How well do first-principles methods describe RbH3C4O4Cl4 (P-1)?

Volume
- calculated, r2SCAN+rVV10: 15.19 Å³/atom
- calculated, HSE06+D3: 15.8 Å³/atom
- expt.: 16.44 Å³/atom (295 K, diffraction)